Calculations on beryllium silicon nitride (BeSiN₂) (space group P2₁/c, no. 14) with r2SCAN yield a volume of 8.7 Å³ per atom. Experiment gives BeSiN2 (Pna21) a volume of 8.36 Å³/atom (diffraction).

Calculations on UOsIrBe2 (space group P4/nmm) with r2SCAN yield a density of 14.61 g/cm³, an energy above competing phases of 85 meV/atom, a cohesive energy of 6.04 eV/atom and a states at Fermi level of 0.81 per eV per atom.

With PBE, we obtain for TaRe₂B₆ (space group Cmcm, no. 63) a computed band gap of 0.00 eV.

With PBEsol, we obtain for BaAlBO₄ (space group R3, no. 146) a density of 4.27 g/cm³.

With HSEsol, we obtain for WICl₃ (space group Immm, no. 71) a formation energy of -0.72 eV per atom.

Calculations on orthorhombic BiSbSe3 (space group Pnma) with r2SCAN+D4 yield a volume of 28.3 Å³ per atom.

With HSE06, we obtain for K2Cu2GeS4 (space group C222) a computed band gap of 2.06 eV. Experimentally, K2Cu2GeS4 (monoclinic) has a band gap of 2.3 eV (single crystal).

Calculations on cadmium metaborate (CdB₂O₄) (space group I4̄, no. 82) with HSE06 yield a computed band gap of 5.51 eV.